Computed values

PBEsol predicts that CdCrSi (#5) has a volume of 16.4 Å³/atom.
In experiments on Si3N4 (P31c), the optical gap is 5.6 eV (powder, diffuse reflectance edge). HSE06@PBE predicts that α-Si3N4 (P31c) has a computed band gap of 6.13 eV.
r2SCAN predicts that CaCuCrF<sub>6</sub> (#163) has a net magnetic moment of 0.33 μB/atom.
In experiments on YAlO3 (orthorhombic distorted perovskite (Pbnm), Pnma) at ambient pressure, the electronic permittivity is 3.677 (single crystal, along a, 300 K, spectroscopic ellipsometry). PBE predicts that cubic perovskite yttrium monoaluminate (at a pressure of 10 GPa) has a mean electronic relative permittivity of 4.623.
GFN1-xTB (tight binding) gives ordered GaP<sub>0.2</sub>As<sub>0.8</sub> (#160) ((0001)-plane biaxial strain: +1.5%) a volume of 24.2 Å³/atom.
LDA predicts that matlockite PbFCl ((001)-plane biaxial strain: -1.5%) (remark: doubtful) has a hole mass (harmonic mean over directions) of 1.757 m_e.
r2SCAN predicts that chromium monoboride (CrB) (#63) (+2% axial strain along [010] at fixed cross-section) (remark: without LO-TO splitting) has a highest zone-center phonon frequency of 825 cm-1.
PBEsol gives BaY2Zr (P-6m2) (-0.5% uniaxial strain along [1-100]) (remark: doubtful) a mean Fermi velocity of 2.401 10⁵ m/s.
PET-OMat-S (machine-learned potential) gives NiAs-type manganese monoselenide (+1% axial strain along [1-100] at fixed cross-section) (remark: without LO-TO splitting) a highest zone-center phonon frequency of 187 cm-1.
LDA predicts that WSSe (#164) has a formation energy of -0.82 eV/atom.
rigid-ion Morse (force field) gives MnZnO2 (P3m1) (-0.8% uniaxial strain along [1-100]) (remark: not the ground state) a volume of 12.7 Å³/atom.
When VO2 (low-temperature phase, P21/c) is measured, the highest zone-centre phonon is 710 cm⁻¹ (infrared-active, E perpendicular to a_m, infrared spectroscopy). PBE gives rutile vanadium(IV) oxide (#136) (remark: without LO-TO splitting) a highest zone-center phonon frequency of 660 cm-1.
PBE gives barium dibromide (BaBr<sub>2</sub>) (#225) (fixed BaCl<sub>2</sub> cell) a shear modulus (Hill average) of 11.11 GPa, a Young's modulus (Hill average) of 30.89 GPa, an elastic constant C11 of 70.22 GPa, an elastic constant C12 of 34.70 GPa and an elastic constant C44 of 8.04 GPa.
PET-OMat-S (machine-learned potential) gives Cs<sub>2</sub>BaHfS<sub>4</sub> (#164) a volume of 31.2 Å³/atom.
PBE+D3(BJ) predicts that SnSi<sub>2</sub>C<sub>3</sub> (#119) has a computed smallest direct gap of 1.725 eV.
Experimentally, SiO2 (P3221) has a band gap of 9.0 eV (quartz, approximate). rSCAN predicts that alpha-quartz silicon(IV) oxide (#154) has a computed band gap of 6.58 eV.